First-principles data

With MACE-MPA-0 (machine-learned potential), we obtain for chalcopyrite zinc germanium arsenide (I$\bar{4}$2d, no. 122) a formation energy of -0.17 eV per atom. Measurements on ZnGeAs2 (I-42d) find a formation enthalpy of -73.2 kJ/mol, or -0.19 eV/atom.

With LDA, we obtain for a (110)-oriented surface of fcc copper (6.3 Å thick film) a work function of 4.72 eV. Experimentally, it has a work function of 4.7 eV (fcc, (110) face).

Calculations on a neutral S vacancy in a sheet of WSSe (36-atom cell) with PBEsol (remark: doubtful) yield an ionization energy of 5.76 eV.

Calculations on the (11-20) surface of CoFe (R-3m) (7.5 Å film) with WC yield a magnetic moment of 2.12 μB per atom.

Calculations on a (010)-oriented surface of monoclinic RbBSe$_{3}$ (P2$_{1}$/c, no. 14) (12.3 Å thick film) with revPBE+D3(BJ) yield an ionization energy of 3.65 eV.

With PBE, we obtain for a (100) film of AgIn (about 7 Å thick (on the ordered crystal's own axes), with Sn for the outermost In) a work function of 4.19 eV.

With PBE, we obtain for a (001)-oriented surface of tetragonal Hf$_{2}$Cd (I4/mmm, no. 139) (20.6 Å thick film) a mean distance to the nearest neighbour of 3.074 Å, a distance between the film's outermost nuclei of 18.04 Å and a shortest distance between two atoms of 3.055 Å.

Calculations on a sheet of Bi2Sb2Se3Te3 (C2/m) (1 layer) with HSE06 yield a calculated band gap of 1.07 eV.

Calculations on a nanosheet of rhombohedral chromium tribromide (2-layer slab) with r²SCAN+rVV10 yield a cleavage energy of 0.23 J/m².

Calculations on a Cd-on-Ag substitution in tetragonal KAg$_{2}$SbS$_{4}$ (I$\bar{4}$2m, no. 121) (site fraction 1/8) with mBJ (remark: doubtful: the moment doesn't fit the electron count, so bands are partly filled on this k-mesh) yield a net spin moment of the cell of 0.748 μB and a largest spin moment on one atom of 0.033 μB.

Calculations on a (10$\bar{1}$0)-oriented surface of trigonal Sc$_{2}$InN$_{3}$ (P$\bar{3}$m1, no. 164) (8.4 Å thick film) with RPBE yield a calculated smallest direct gap of 0.425 eV.

With LDA, we obtain for monoclinic CdZn$_{2}$SSe$_{2}$ (Cm, no. 8) a transverse speed of sound in a polycrystal of 2.235 km/s and an elastic Debye temperature of 264.5 K.

With LDA, we obtain for monoclinic Sn$_{4}$HfGe$_{3}$N$_{8}$ (Pm, no. 6) a volume of 14.1 Å³ per atom.

Calculations on the (11-20) surface of wurtzite ZnSe (P63mc) (4.0 Å film) with PBEsol yield a surface energy of 0.32 J/m². Experimentally, ZnSe (F-43m) has a surface energy of 0.6 J/m² ((110) face, fracture energy, fracture experiments).

Calculations on a (110)-oriented surface of orthorhombic CdPdO$_{2}$ (Pmna, no. 53) (5.3 Å thick film) with HSEsol yield a calculated band gap of 2.10 eV.

With HSE06@PBE, we obtain for a nanosheet of α-germanium selenide (4-layer slab) an ionization energy of 4.91 eV. As measured, GeSe (orthorhombic (GeS-type, Pnma)) has an ionisation energy of 5.47 eV (photoemission).

Calculations on a (11-20) film of Al4PAs2Sb (about 8 Å thick (on the ordered crystal's own axes)) with PBE+D4 yield an ionization energy of 5.26 eV.

With SevenNet-0 (machine-learned potential), we obtain for a neutral Se vacancy (site 2 of 2) in Hg6SSe2Te3 (P3m1) (36-atom cell, from the pure elements) a formation energy of 0.89 eV.

Calculations on a (100) film of LaFeSi (about 8 Å thick (on the ordered crystal's own axes)) with PW91 yield a work function of 3.23 eV.

With PBE, we obtain for a (110)-oriented surface of tetragonal ZrWTe$_{8}$ (P422, no. 89) (18.3 Å thick film) a density of states within about 0.2 eV of the Fermi level of 0.331 states/eV per atom.

With r²SCAN+D3(BJ)-ATM, we obtain for a F-on-O substitution (site 2 of 4) in monoclinic Lu$_{2}$TaNbO$_{8}$ (P2, no. 3) (site fraction 1/16) (remark: doubtful: it includes the strain energy of another functional's geometry) a substitution energy of 1.13 eV.

With r2SCAN, we obtain for a sheet of PdNb2Se6 (remark: doubtful: it includes the strain energy of another functional's geometry) a formation energy of -0.79 eV per atom.

Calculations on WHfMoReSe8 (Pmm2) with r²SCAN+rVV10 yield a magnetic moment of 0.03 μB per atom.

With PBEsol, we obtain for the (100) surface of LaSi2NbO8 (I-4m2) (10.3 Å film) an electron affinity of 4.45 eV.